Task: estimate the PBEsol result for Li2ScAlO4 (space group I-42m).
Answer: calculated band gap 4.8 eV

Task: estimate the HSE06 result for Mg3CdTe4 (space group P-43m) (uniaxial [111] strain of -1.5%, laterally clamped).
Answer: calculated band gap 2.7 eV
Experimentally, Mg3CdTe4 (alloy, F-43m) has a band gap of 2.8 eV (film).

Task: estimate the HSE06 result for NaNiO2 (space group P21/c).
Answer: calculated band gap 2.1 eV

Task: estimate the r2SCAN+D3(BJ) result for fluorite-type SrCl2 (space group Fm-3m) (-0.8% strain applied along the [110] axis).
Answer: calculated band gap 6.0 eV
In experiments on unstrained SrCl2 (Fm-3m), the band gap is 7.5 eV (Cl K and L2).

Q: What does PBEsol give for hexagonal Ga2S3 (space group P61) (-1% biaxial strain in the (11-20) plane)?
A: The calculated band gap is 1.8 eV.
In the lab, unstrained Ga2S3 (α, monoclinic, Cc) shows an optical gap of 3.44 eV.

Task: estimate the HSE06 result for Mg2ZnO3 (space group I4/mmm) (+2.4% uniaxial strain along [110]).
Answer: calculated band gap 4.3 eV

Task: estimate the r²SCAN result for Sc6YN7 (space group I4/mmm).
Answer: calculated band gap 0.3 eV

Q: What does PBEsol+DMFT give for Co2SiGe2 (space group P-3m1)?
A: The calculated band gap is 0.0 eV.

Task: estimate the TASK result for PdAs2 (space group C2/c).
Answer: calculated band gap 0.7 eV

Task: estimate the HISS result for NaBaAgSnTe4 (space group I-4).
Answer: calculated band gap 1.4 eV

Q: What does HSE06 give for Be2Zn2TeSe3 (space group Pm) (ε_biax = -2% in the (100) plane)?
A: The calculated band gap is 2.2 eV.

Task: estimate the LDA result for Cs2AgBiBr6 (space group Fm-3m).
Answer: calculated band gap 1.2 eV
When it is measured, the band gap is 1.95 eV (double perovskite, diffuse reflectance).

Task: estimate the HSE06 result for SnO (space group Pmn21) (ε_biax = +1% in the (001) plane).
Answer: calculated band gap 2.1 eV
In experiments on unstrained SnO (P4/nmm), the band gap is 0.7 eV (indirect, optical absorption).

Q: What does DSH give for Y2Si2Se7 (space group C2/m)?
A: The calculated band gap is 1.6 eV.

Q: What does WC give for ZnHgS2 (space group P-4m2)?
A: The calculated band gap is 0.4 eV.

Task: estimate the r²SCAN result for Rh2CuSi (space group P4/mmm).
Answer: calculated band gap 0.0 eV

Q: What does PBEsol give for TlPbTeBr (space group R3m) (same cell size and shape as TlPbTeCl)?
A: The calculated band gap is 0.6 eV.

Q: What does HSE06 give for BaMnNiSb2 (space group F222) (remark: doubtful: it relaxed to a cell whose proportions differ from the given one's by over 8%)?
A: The calculated band gap is 0.0 eV.

Task: estimate the PBE0 result for TaRhSn (space group F-43m).
Answer: calculated band gap 2.4 eV

Task: estimate the HSE06 result for In2GaP3 (space group I-4m2) (P = 2 GPa).
Answer: calculated band gap 1.8 eV

Task: estimate the HSE12s+SOC result for Sc2Pt3Al (space group R-3m).
Answer: calculated band gap 0.0 eV

Q: What does DD-r2SCANH give for LiI (space group P-3m1) (-0.5% strain applied along the [1-100] axis)?
A: The calculated band gap is 6.7 eV.
As measured, unstrained LiI (NaCl structure, Fm-3m) has a band gap of 6.1 eV.

Q: What does r²SCAN give for YLuPBiO8 (space group I-4m2)?
A: The calculated band gap is 1.8 eV.

Task: estimate the CAM-B3LYP result for orthorhombic SnS (space group Pnma).
Answer: calculated band gap 3.9 eV
Experimentally, SnS (Pnma) has a band gap of 1.16 eV (orthorhombic (GeS-type, Pnma), single crystal, 20 K, x-polarised optical absorption).